Calculated properties

Al2O3 (R-3, #148)
functional: PBEsol
volume: 9.0 Å³/atom
lab value: Al2O3 (R-3c): volume 8.50 Å³/atom (diffraction)

ScNbSi4 (I4/mmm, #139), neutral V_Sc defect, 24-atom supercell, referenced to the pure elements
functional: PBE
remark: doubtful: it includes the strain energy of another functional's geometry
formation energy: 2.63 eV

AgCuO4 (Imma, #74)
functional: PBEsol
density of states within about 0.4 eV of the Fermi level: 0.667 states/eV per atom

AlIn3As4 (P-43m, #215)
functional: PBE
lattice constant a: 6.065 Å

HfW2Ti5C8 (C2/m, #12)
functional: r2SCAN
lattice constant a: 20.33 Å
lattice constant b: 3.090 Å
lattice constant c: 5.351 Å

(11-20)-oriented WC-type CrC surface, film thickness 4.0 Å
functional: optB88-vdW
remark: doubtful: it includes the strain energy of another functional's geometry
surface energy: 3.90 J/m2

LaTe3, neutral Te vacancy (4-fold site) in a sheet, 32-atom cell
functional: r2SCAN
remark: doubtful
work function: 5.63 eV

In5P2AsSb2 (Cm, #8), neutral Sb_In defect (next to 3 P and 1 Sb), periodic cell with 30 atoms
functional: B3LYP
remark: doubtful: the k-mesh, or the interpolation on it, may be too coarse
theoretical widest gap near the Fermi level: 0.343 eV
theoretical gap between filled and empty levels: 0.343 eV